Calculated properties

Crystal, Symmetry, Case, Method, Result, measured
trigonal NaGe2H2(OH), P-3m1, -, an optimally tuned hybrid with spin-orbit coupling, calculated band gap 2.65 eV, -
monoclinic NaZnNi2O4, C2/m, -, DFT (r2SCAN), calculated least direct gap 0.62 eV, -
rhombohedral NbS, R-3m, -, DFT (r2SCAN), volume 15.8 Å³/atom, NbS (P-6m2): volume = 15.55 Å³/atom (diffraction)
monoclinic BeSn2OF4, C2/m, -, r2SCAN+rVV10, volume 13.7 Å³/atom, -
TiCu2Zn, Fm-3m, -, r2SCAN+rVV10, net magnetic moment 0.00 μB/atom, -
tetragonal Li2AuIn2, I41/amd, -, DFT (r2SCAN), density 7.03 g/cm³; energy above competing phases 35 meV/atom; cohesive energy 2.69 eV/atom; states at Fermi level 0.37 per eV per atom, -
tetragonal ZrOS, P4/nmm, -, r2SCAN+rVV10, calculated band gap 1.14 eV, -
cubic KSbTe2, Fd-3m, -, "r2SCAN, of the electrons alone", birefringence 0.000; refractive index 3.455, -
rhombohedral NaNbO3, R3c, -, "r2SCAN, of the electrons alone, at long wavelengths", birefringence 0.073; refractive index 2.199, -
orthorhombic GaGeP, Pmn21, -, DFT (r2SCAN), volume 21.1 Å³/atom, -
Cu4TiSe4, P-43m, temperature: 300, Boltzmann equation in r2SCAN, "mean lattice thermal conductivity in r2SCAN at 300 K 3.4 W/(m K); lattice thermal conductivity in its worst direction at 300 K by the Boltzmann equation in r2SCAN 3.36 W/(m K); ratio of the best direction's lattice thermal conductivity to the worst's at 300 K by the Boltzmann equation in r2SCAN 1.00; mean width of the phonons, as a share of their frequency, at 300 K by the Boltzmann equation in r2SCAN 3.2 %; share of the lattice thermal conductivity that is tunnelling between modes at 300 K by the Boltzmann equation in r2SCAN 3 %", -
rhombohedral InSeBr, R3m, -, hybrid DFT (HSE06), net magnetic moment 0.00 μB/atom, -